Computed values

Crystal; Symmetry; experiment; Method; Volume [Å³ per atom]
La2MnO6V; No. 14; -; r²SCAN; 12.3
Cu2ScTi; No. 225; -; r²SCAN; 15.7
Cl4MnRb2; No. 139; volume = 29.40 Å³/atom (diffraction); r²SCAN+U; 29.7
Rb2AgRuBr6; P-3m1; -; r²SCAN; 32.8
AsGeRhTc; No. 11; -; GGA-PBEsol; 15.0
H5Sr3; No. 193; -; r²SCAN; 16.2
Tl2SrO2; P-3m1; -; r²SCAN; 21.3
F5K2Ni; No. 36; -; r²SCAN+U; 16.3
Mn3SbSn2; No. 63; -; r²SCAN; 20.9
MnO16Ta2Ti5; No. 47; -; r²SCAN+U; 10.9
AuBaGe3; No. 107; -; GGA-PBE; 23.3
CaO6U2; No. 15; -; r²SCAN; 13.0
FeO4Rb2Ti; No. 5; -; r²SCAN+U; 25.7
CdK2Pb; No. 63; CdK2Pb (Ama2): volume = 38.04 Å³/atom (diffraction); r²SCAN; 38.8
Bi2PbRb2Sr4; No. 139; -; r²SCAN; 47.1
Au3Sn3Ti2; No. 44; -; r²SCAN; 23.2
B3Fe2O12Y3; No. 146; -; r²SCAN+U; 11.7
Br5MnRb2; No. 123; -; r²SCAN+U+rVV10; 34.4
AuLi15Lu16O32; No. 25; -; HSE06; 12.2
Cu2LiS2Tl; No. 129; -; r²SCAN; 18.0
As2CuLu; No. 129; -; r²SCAN+rVV10; 17.6
F6Rb2TlY; No. 225; -; r²SCAN0; 21.7
Fr4Po2SeSn; No. 15; -; r²SCAN+rVV10; 50.0
Cs2Nb3Rh3Te12; No. 6; -; r²SCAN+rVV10; 34.2